Calculated properties

Q: What does DFT-r2SCAN give for AgAu2Cu in P4/mmm, No. 123?
A: The DOS within ~0.2 eV of EF is 0.265 states/eV per atom, the mean Fermi speed is 11.38 10⁵ m/s, the intraband plasma frequency ωp (isotropic average) is 8.582 eV, the free-carrier plasma energy in the ab plane is 9.009 eV, the bare c-axis plasma frequency ωp,c is 7.655 eV and the direction-averaged resistivity scaling figure of merit (ρ0λ) is 8.770 10⁻¹⁶ Ω m².

Task: estimate the r²SCAN+SOC result for AgAsAuBa2P in Cm, No. 8 (remark: doubtful: it includes the strain energy of another functional's geometry).
Answer: enthalpy of formation -0.99 eV per atom

When unstrained Cr2Ti (P63/mmc) is measured, the volume is 14.05 Å³/atom (diffraction).
Task: estimate the DFT (LDA) result for Cr2Ti in Fd-3m, No. 227 (under uniaxial strain of -0.5% in the [111] direction).
Answer: cell volume per atom 12.6 Å³/atom

Q: What does r²SCAN+SOC give for Mo2Si3C5 in R3m (+2% biaxial strain in the (0001) plane)?
A: The DOS within ~0.2 eV of EF is 0.333 states/eV per atom, the E(ε) − E(0) is 12.34 meV per atom and the mean in-plane stress (negative in compression) is 8.613 GPa.

Task: estimate the DFT-PBEsol result for AsIn3S2 in C2/m, No. 12.
Answer: lattice parameter a 6.832 Å, lattice parameter b 11.92 Å, c-axis lattice parameter 3.956 Å, ρ_calc 6.106 g/cm³, mean nearest-neighbour distance 2.752 Å and mean S–neighbor distance (6 nearest neighbors) 2.803 Å

Task: estimate the PBEsol+SOC result for CaCuLaPd in Amm2, No. 38 (remark: doubtful: it includes the strain energy of another functional's geometry).
Answer: enthalpy of formation -0.42 eV per atom

Task: estimate the DFT-r2SCAN result for Ru3V2Zr in P4/mmm, No. 123.
Answer: c-axis resistivity scaling figure of merit (ρ0λ) 16.53 10⁻¹⁶ Ω m²

Task: estimate the rVV10 result for Ga2MgSe4 in R-3m, No. 166.
Answer: VRH shear modulus G 17.60 GPa, aggregate Young's modulus Y (VRH) 45.46 GPa, single-crystal elastic constant C11 78.24 GPa, single-crystal elastic constant C12 33.10 GPa, single-crystal elastic constant C13 14.89 GPa and single-crystal elastic constant C33 55.43 GPa

Q: What does r²SCAN+SOC give for Ge2Si4Ti2W in C222, No. 21 (remark: doubtful: it includes the strain energy of another functional's geometry)?
A: The enthalpy of formation is -0.35 eV per atom.

Measurements on TiZn3 (Pm-3m) find a volume of 15.20 Å³/atom (diffraction).
Q: What does TPSS give for TiZn3 in P63/mmc, No. 194?
A: The cell volume per atom is 14.2 Å³/atom.

Task: estimate the DFT-HSE06 result for Cs2F5MoO in I4mm, No. 107 ((001) plane strained biaxially by -2.4%) (remark: without LO-TO splitting).
Answer: top zone-centre optical mode 987 cm⁻¹

Task: estimate the GFN1-xTB (tight binding) result for 4H-CSi ((10-10) plane strained biaxially by +3%).
Answer: E(ε) − E(0) 27.54 meV per atom and mean in-plane stress (negative in compression) 12.52 GPa

Q: What does DFT-r2SCAN give for KRbSe in F-43m, No. 216?
A: The lowest optical-branch frequency at the BZ center (negative for an imaginary mode) is 96.36 cm⁻¹, the lattice thermal conductivity at room temperature, averaged over x, y and z is 1.573 W m⁻¹ K⁻¹ and the directionally averaged lattice thermal conductivity at room temperature without isotope scattering is 1.580 W m⁻¹ K⁻¹.

Task: estimate the OFR2 result for AgCuInY in F-43m, No. 216 (lattice fixed to that of ScAgCuIn).
Answer: DOS within ~0.2 eV of EF 0.311 states/eV per atom and mean Fermi speed 7.369 10⁵ m/s

Task: estimate the DFT-HSE06 result for Al4AsGaSb4 in R3m, No. 160 ((0001) plane strained biaxially by +1.5%).
Answer: theoretical bandgap energy 0.38 eV

Task: estimate the DFT-r2SCAN result for FePdPt2 in P4/mmm, No. 123 (+1.5% strain along [110], no Poisson relaxation).
Answer: lowest optical-branch frequency at the BZ center (negative for an imaginary mode) 100.9 cm⁻¹

As measured, SZn (sphalerite, F-43m) has a band gap of 3.6 eV.
Task: estimate the DFT-HSE06 result for SZn in P63mc, No. 186.
Answer: theoretical Eg^dir 3.287 eV

Q: What does MACE-MPA-0 (machine-learned potential) give for Y4CuZn in P4/mmm (on the lattice of Y4AgZn)?
A: The lowest optical-branch frequency at the BZ center (negative for an imaginary mode) is 53.74 cm⁻¹.

Q: What does MACE-MPA-0 (machine-learned potential) give for Mg2Sc6C in Fm-3m (remark: without LO-TO splitting)?
A: The top zone-centre optical mode is 399 cm⁻¹.

Task: estimate the DFT-HSE06 result for BaSr2Mg in Fm-3m (remark: doubtful).
Answer: DOS within ~0.2 eV of EF 0.741 states/eV per atom and mean Fermi speed 3.769 10⁵ m/s

Task: estimate the PET-OMat-S (machine-learned potential) result for OsPPd in F-43m, No. 216 (lattice fixed to that of OsPdAs).
Answer: lowest optical-branch frequency at the BZ center (negative for an imaginary mode) 162.4 cm⁻¹

Task: estimate the WC result for Hf2N6TaV3 in R32, No. 155 (remark: doubtful: it includes the strain energy of another functional's geometry).
Answer: enthalpy of formation -1.60 eV per atom

Q: What does DFT-PBEsol give for BrCaI2K in P1, No. 1 ((001) plane strained biaxially by +3%)?
A: The lowest optical-branch frequency at the BZ center (negative for an imaginary mode) is 31.03 cm⁻¹, the ε∞ (isotropic average) is 3.113 and the directionally averaged long-wavelength refractive index is 1.764.

Task: estimate the r²SCAN+rVV10 result for O4Sn3 in P21/c, No. 14 (under uniaxial strain of +2% in the [001] direction).
Answer: E(ε) − E(0) 1.752 meV per atom and uniaxial tensile stress (negative in compression) 1.823 GPa

Task: estimate the HISS result for Al4Ru2Sc3Ti3 in I4/mmm, No. 139 (shear strain of +6.75% between the [100] and [001] directions).
Answer: DOS within ~0.4 eV of EF 0.455 states/eV per atom, E(ε) − E(0) 24.48 meV per atom and σ_shear 7.158 GPa

Q: What does DFT-PBEsol give for CrNaS4Ti in Cm, No. 8 (P = 2.5 GPa)?
A: The cell volume per atom is 18.5 Å³/atom.

Q: What does PBEsol on HSE06 bands+SOC give for AlPtTa in F-43m, No. 216 (under uniaxial strain of -1.2% in the [110] direction)?
A: The orientation-averaged mobility of holes at room temperature is 290.7 cm²/(V s), the hole mobility along the stress direction at room temperature is 306.2 cm²/(V s) and the μp (⊥ stress, avg., 300 K) is 283.0 cm²/(V s).

Q: What does DFT-r2SCAN give for Mg6SSe5 in C2/m, No. 12?
A: The ε∞ (isotropic average) is 5.614 and the directionally averaged long-wavelength refractive index is 2.369.

Q: What does vdW-DF2 give for BrClGe in C2/m, No. 12?
A: The theoretical bandgap energy is 2.39 eV.

In the lab, unstrained In3Pd2 (D5_13, P-3m1) shows a = 4.52, c = 5.49 Å.
Task: estimate the DFT-r2SCAN result for In3Pd2 in P-3m1, No. 164 ((0001) plane strained biaxially by -2.4%) (remark: doubtful: the k-mesh, or the interpolation on it, may be too coarse).
Answer: lattice parameter a 4.439 Å, c-axis lattice parameter 5.687 Å, shortest In–X distance (X in the first shell) 2.709 Å and lattice strain Δd/d0 of the (0001) planes 2.025 %

Task: estimate the DFT-r2SCAN result for MoPt in Pmma (-2.4% biaxial strain in the (010) plane).
Answer: lowest optical-branch frequency at the BZ center (negative for an imaginary mode) 96.16 cm⁻¹

Q: What does DFT-HSE06 give for Pt2Si in I4/mmm, No. 139 ((100) plane strained biaxially by -1.2%)?
A: The lowest optical-branch frequency at the BZ center (negative for an imaginary mode) is 149.6 cm⁻¹.